Calculated properties

## iridium tin selenide (IrSnSe4) [C2/m], Cl_Se defect (next to 1 Ir and 2 Sn), 1 in every 24 substituted
r2SCAN+D3(BJ)-ATM results
D(E) averaged from about 0.4 eV below to about 0.4 eV above EF: 0.539 states/eV per atom

## Ti3Ru4Al [Pmmm], Pt substituting for Ru (next to 4 Al and 4 Ti), 1 in 16
hybrid DFT (HSE06) results
D(E) averaged from about 0.4 eV below to about 0.4 eV above EF: 0.175 states/eV per atom

## FeCo7 [Fm-3m], Al substituting for Fe, 1 in 4
DFT (r2SCAN) results
substitutional energy: -0.4 eV

## Al3Ga5Se7Te [P3m1], Br_Se defect (site 3 of 7), 1 in every 21 substituted
r2SCAN+D3(BJ)-ATM results
remark: doubtful: the moment doesn't fit the electron count, so bands are partly filled on this k-mesh
cell spin magnetic moment: 0.628 Bohr magnetons
largest atomic spin magnetic moment: 0.031 Bohr magnetons

## BiSSbSe2 [Cm]
GLLB-SC results
electron effective mass m*: 0.21 m_e

## MgSSe3Zn3(010) surface [Cm], slab thickness = 10.0 Å
MS1 results
remark: doubtful: it includes the strain energy of another functional's geometry
specific surface energy: 0.4 J m-2

## Cl2GeY2 [R-3m], freestanding sheet, 1 monolayer
HSE06+D3 results
average nearest-neighbor distance: 2.822 Å
thickness d from the bottommost to the topmost atom: 6.338 Å
unit cell dimension a: 4.062 Å

## ZrGeO4 [I41/a], Re substituting for Ge, 1 in 8
hybrid DFT (HSE06) results
theoretical largest Eg near the Fermi energy: 2.676 eV
theoretical energy gap between occupied and unoccupied states: 1.726 eV
cell spin magnetic moment: 1 Bohr magnetons
largest atomic spin magnetic moment: 0.526 Bohr magnetons

## mercury zinc telluride (Hg5ZnTe6) [P3m1], V_Hg[0] defect (site 4 of 5), pure-element reservoirs, 48-atom supercell
DFT (PBEsol) results
defect formation energy: 1.3 eV

## scandium hafnium nitride (ScHfN2) [P4/mmm]
DFT (r2SCAN) results
unit cell dimension a: 3.187 Å
c-axis lattice parameter: 4.495 Å
calculated density: 9.144 g/cc
average nearest-neighbor distance: 2.247 Å
shortest interatomic distance: 2.247 Å

## Y2Sb [P4/nmm], (100) surface, 11.0 Å film
DFT (r2SCAN) results
vacuum work function: 3.3 eV

## Pt7Cu5 intermetallic [C2], Au_Pt defect (site 3 of 5), 1 in every 21 substituted
hybrid DFT (HSE06) results
remark: doubtful: it includes the strain energy of another functional's geometry
substitutional energy: 0.3 eV

## Hf2Pt3Pd intermetallic [P4mm], (110) surface, slab thickness = 9.7 Å
PET-MAD-S 1.6 (machine-learned potential) results
specific surface energy: 1.5 J m-2

## AgZn4 [I4/m], (110) surface, 4.3 Å film
DFT (PBEsol) results
specific surface energy: 1.1 J m-2

## copper zinc tin sulfide (Cu2ZnSnS4) [I-42m], Ag_Zn defect, 1 in every 4 substituted
DFT (r2SCAN) results
substitutional energy: 1.6 eV

## Nb2MoCo [Fm-3m], (110) surface, 6.6 Å film
DFT (PBEsol) results
specific surface energy: 2.6 J m-2

## GeScTe(100) surface [P4/nmm], slab thickness = 17.2 Å
HSEsol results
remark: doubtful: it includes the strain energy of another functional's geometry
specific surface energy: 1.1 J m-2

## NbW2ReSe8 [Imm2], neutral rhenium on the selenium site (site 1 of 4), cell size N_atoms = 24
vdW-DF-cx results
theoretical energy gap between occupied and unoccupied states: 0.163 eV

## Ti5Au2Al [I4/mmm], (100) surface, 4.0 Å film
DFT (r2SCAN) results
specific surface energy: 1.8 J m-2

## B6P5N [P-62m]
vdW-DF results
electron effective mass m*: 0.22 m_e

## Mg4ZrAg5 intermetallic [P4/mmm], (101) surface, slab thickness = 12.4 Å
r2SCAN+SOC results
vacuum work function: 3.8 eV

## Ca5Mg intermetallic [P-62m]
DFT-LDA results
D(E) averaged from about 0.4 eV below to about 0.4 eV above EF: 1.255 states/eV per atom

## RuPt [R-3m], (11-20) surface, 5.4 Å film
MS-PBEl results
D(E) averaged from about 0.2 eV below to about 0.2 eV above EF: 1.570 states/eV per atom

## zirconium oxide (ZrO2) [C2/m]
r2SCAN+D3(BJ)-ATM results
atomic volume: 15 Å3/atom
experimental value: ZrO2 (P21/c): volume 11.72 Å³/atom (diffraction)

## InGaTe5 [Cmc21]
PET-OMAD-S+D3(BJ) (machine-learned potential) results
heat of formation: -0.2 eV per atom

## Ca5Pd4Ag intermetallic [P4/mmm], (101) surface, slab thickness = 13.7 Å
r2SCAN+SOC results
vacuum work function: 3.4 eV

## VMo intermetallic [Pmmn], Ta_V defect (next to 8 Mo and 6 V), x_Ta = 6.25%
DFT (r2SCAN) results
unit cell dimension a: 3.092 Å
unit cell dimension b: 4.374 Å
c-axis lattice parameter: 8.607 Å
average distance from the dopant site to its 14 nearest neighbors: 2.872 Å
relative change in mean atomic volume: 1.094 %

## V2FeGa intermetallic [Ama2], (110) surface, slab thickness = 7.5 Å
hybrid DFT (HSE06) results
remark: doubtful: it includes the strain energy of another functional's geometry
specific surface energy: 2.5 J m-2

## AsGa3InSb3(11-20) surface [R3m], slab thickness = 10.8 Å
DFT-LDA results
ionisation energy: 4.7 eV

## FeSSe [P213]
DFT (PBEsol) results
heat of formation: -0.6 eV per atom

## cerium ruthenium phosphide (CeRu2P2) [I4/mmm]
DFT (PBEsol) results
unit cell dimension a: 4.023 Å
c-axis lattice parameter: 9.642 Å
experimental value: a = 4.042, c = 10.134 Å

## strontium zinc aluminum silicide (Sr4Zn2AlSi5) [P-6m2], Ga_Zn defect, 1 in every 6 substituted
DFT (r2SCAN) results
remark: doubtful: the cells may differ in a second way, such as a distortion that only some of them made, so their differences needn't come from the stated change
substitutional energy: -0.3 eV